Computed values

Q: What does PET-OMat-S (machine-learned potential) give for cubic CaTiO3 in Pm-3m?
A: The mean atomic volume is 12 A^3/atom.
As measured, CaTiO3 (Pnma) has a volume of 11.17 Å³/atom (298 K, diffraction).

Q: What does HSE06@PBE give for a 2D form of HfSSe?
A: The E_vac − E_VBM is 6.2 eV.

Q: What does PBE+D3(BJ) give for zinc-blende InP in F-43m (remark: without LO-TO splitting)?
A: The highest-frequency Γ mode without LO–TO splitting is 296 cm⁻¹.
Measurements on it find a highest zone-centre phonon of 306.9 cm⁻¹ (zinc blende (B3), confocal micro-Raman).

Task: estimate the PET-OMat-S (machine-learned potential) result for Ag2ZnO2 in P21/c (+2% biaxial strain parallel to (100)).
Answer: strain energy 3.891 meV atom⁻¹ and mean in-plane stress σ∥ (positive = tensile) 2.077 GPa

Task: estimate the rSCAN result for Ca2IrO4 in Cmce (remark: doubtful: it includes the strain energy of another functional's geometry).
Answer: heat of formation -2.2 eV per atom

Task: estimate the DFT-PBEsol result for HfTiSi2O8 in Pmmm.
Answer: mean atomic volume 10 A^3/atom

Task: estimate the DFT-PBE result for In2SeS in Pmn21 (+0.8% biaxial strain in the (001) plane).
Answer: mean atomic volume 28 A^3/atom

Q: What does DFT-PBEsol give for Ca4NSbBr2 in I-4m2 (at p = 1 GPa)?
A: The unit-cell parameter a is 5.762 Å, the c-axis lattice parameter is 12.20 Å, the ρ_calc is 3.737 g/cc, the avg. NN distance rNN is 2.676 Å, the shortest Br nearest-neighbour distance is 2.882 Å and the maximum distance from Br to its first-shell neighbors is 3.111 Å.

Q: What does rSCAN give for α-W?
A: The average DOS within approximately ±0.2 eV of the Fermi level is 0.395 states/eV per atom, the average vF is 8.441 10⁵ m/s, the Voigt–Reuss–Hill shear modulus is 157.2 GPa, the isotropic Young's modulus in the Voigt–Reuss–Hill (VRH) scheme is 405.5 GPa, the C11 is 547.2 GPa and the C12 is 208.5 GPa.
As measured, it has a shear modulus of 148 GPa (approximate, sample dependent), a Young's modulus of 411 GPa (isotropic), a C11 of 523.3 GPa (single crystal, 298 K) and a C12 of 204.4 GPa (bcc, 298 K).

Task: estimate the HSE06@PBE result for Cs2SeBr6 in Fm-3m (-1% biaxial strain parallel to (001)).
Answer: theoretical VBM–CBM gap 2.5 eV

Q: What does DFT-PBE give for NaYSeTe in R3m?
A: The electron effective mass is 0.51 m_0.

Task: estimate the DFT-PBEsol result for B2 PdAl in Pm-3m.
Answer: bulk modulus K 171 GPa

Q: What does PET-MAD-S 1.6 (machine-learned potential) give for Ga2Sb3P3As2 in Imm2 (remark: without LO-TO splitting)?
A: The highest-frequency Γ mode without LO–TO splitting is 382 cm⁻¹.

Task: estimate the DFT-r2SCAN result for Ti3Cu2Al2 in I4mm (-1.5% biaxial strain in the (001) plane).
Answer: strain perpendicular to the (001) plane 1.745 %

Q: What does DFT-PBEsol give for Si3CGe2 in P3m1 (at 8 GPa)?
A: The theoretical VBM–CBM gap is 0.0 eV.

Q: What does DFT-r2SCAN give for Hf in Fm-3m?
A: The ρ_calc is 13.30 g/cc, the avg. NN distance rNN is 3.159 Å, the unit-cell parameter a is 4.468 Å and the smallest separation between any hafnium atom and another atom is 3.159 Å.
In experiments on Hf (P63/mmc), the density is 13.28 g/cm³ (298 K, from structural data).